Calculations on SrCuO₄(001) (P-1) (18.4 Å slab) with r²SCAN+D3(BJ) yield a calculated band gap of 0.00 eV. With LDA, we obtain for the (11-20) surface of TiPtGa (P63/mmc) (8.7 Å film) a calculated band gap of 0.00 eV. As measured, HfN (Fm-3m) has a band gap of 0 eV (a metal, no gap). With vdW-DF-cx, we obtain for HfN (P6₃/mmc) a calculated band gap of 0.00 eV. With r²SCAN+D4, we obtain for Ba3LiZn2Cd3Ga6 (C2) a calculated band gap of 0.00 eV.